Within DFT-HSE06, Cs4BaU3O12 (space group R-3m, no. 166) is found to have a calculated E_g of 3.8 eV.

Within DFT-HSE06, NaPbF3 (space group R3c, no. 161) is found to have a calculated E_g of 5.7 eV.

CsNO3 (space group P6_3/mmc, no. 194) was studied in DFT-r2SCAN, where its calculated E_g equals 3.5 eV.

CsNa2Pb2Cl7 (space group I4/mmm) was studied in DFT-HSE06, where its calculated E_g equals 3.0 eV.

Within DFT-HSE06, Na3VO4·3H2O (space group R3) is found to have a calculated E_g of 5.7 eV.

Within DFT-r2SCAN, ReCoBe4 (space group F-43m, no. 216) is found to have a calculated E_g of 0.0 eV.

SrI2 (space group Fm-3m) was studied in DFT-PBE, where its calculated E_g equals 3.2 eV.

Within r2SCAN+rVV10, perovskite YTiO3 (space group Pnma, no. 62) is found to have a calculated E_g of 0.1 eV. Experiment gives it a band gap of 1.0 eV (Mott gap, approximate).

KCO (space group I4/mmm, no. 139) was studied in DFT-r2SCAN, where its calculated E_g equals 2.9 eV.

Within DFT-HSE06, HgBrCl (space group Pnma) is found to have a calculated E_g of 3.5 eV.

CsGdZnO3 (space group Cmcm, no. 63) was studied in DFT-r2SCAN, where its calculated E_g equals 3.3 eV.

Within DFT-r2SCAN, BaAl2GeSi (space group I4mm, no. 107) is found to have a calculated E_g of 0.0 eV.

NaY2CuS4 (space group C2/m) was studied in DFT-HSE06, where its calculated E_g equals 0.9 eV.

Within DFT-r2SCAN, ScMnP (space group Pnma, no. 62) is found to have a calculated E_g of 0.0 eV.

Within DFT-HSE06, MnTe (space group P4/nmm) is found to have a calculated E_g of 2.6 eV. In experiments on MnTe (NiAs type, P63/mmc), the optical gap is 1.3 eV (approximate value).

Au3GaSCl4 (space group Cmcm, no. 63) (no spin) was studied in DFT-PBE, where its calculated E_g equals 2.7 eV.

Within DFT-HSE06, NaTbO2 (space group R-3m) (remark: 4f levels left out) is found to have a calculated E_g of 6.0 eV.

USeS (space group Immm, no. 71) was studied in DFT-r2SCAN, where its calculated E_g equals 0.0 eV.

Within r2SCAN+U, alpha-UO3 (space group P-3m1, no. 164) is found to have a calculated E_g of 2.0 eV. Measurements on UO3 (P-3m1) find a band gap of 2.26 eV (film, UV-vis spectroscopy).

Within DFT-HSE06, K2Ta3Cl9 (space group C2/m, no. 12) is found to have a calculated E_g of 1.9 eV.

La2Ti2O3Se2 (space group I4/mmm) was studied in DFT-r2SCAN, where its calculated E_g equals 0.0 eV.

CoF3 (space group R-3c, no. 167) was studied in r2SCAN+rVV10, where its calculated E_g equals 1.0 eV.

BaFe2Te2Se (space group Amm2, no. 38) was studied in DFT-r2SCAN, where its calculated E_g equals 0.9 eV.

RbKNiP2 (space group Cmcm, no. 63) was studied in DFT-HSE06, where its calculated E_g equals 1.9 eV.

Lu3H3Te2Se (space group P3m1, no. 156) was studied in DFT-HSE06, where its calculated E_g equals 2.4 eV.

Within DFT-r2SCAN, BaHgZn (space group Pnma, no. 62) is found to have a calculated E_g of 0.0 eV.

Li7Lu8AuO16 (space group Pm, no. 6) was studied in DFT-HSE06, where its calculated E_g equals 4.8 eV.

Within r2SCAN+U, AgMnPdF5 (space group Pm, no. 6) is found to have a calculated E_g of 1.7 eV.

Within DFT-r2SCAN, PdZn2 (space group Pnma) is found to have a calculated E_g of 0.0 eV.

chalcopyrite AgGaTe2 was studied in HSE06 with spin-orbit coupling, where its calculated E_g equals 1.0 eV. Experiment gives it a band gap of 1.32 eV (chalcopyrite, direct).

Ba3Lu4O9 (space group R3, no. 146) was studied in DFT-PBE, where its calculated E_g equals 3.5 eV. When it is measured, the band gap is 5.64 eV (powder, diffuse reflectance).

LiAgAl2S4 (space group I-4, no. 82) was studied in DFT-HSE06, where its calculated E_g equals 3.9 eV.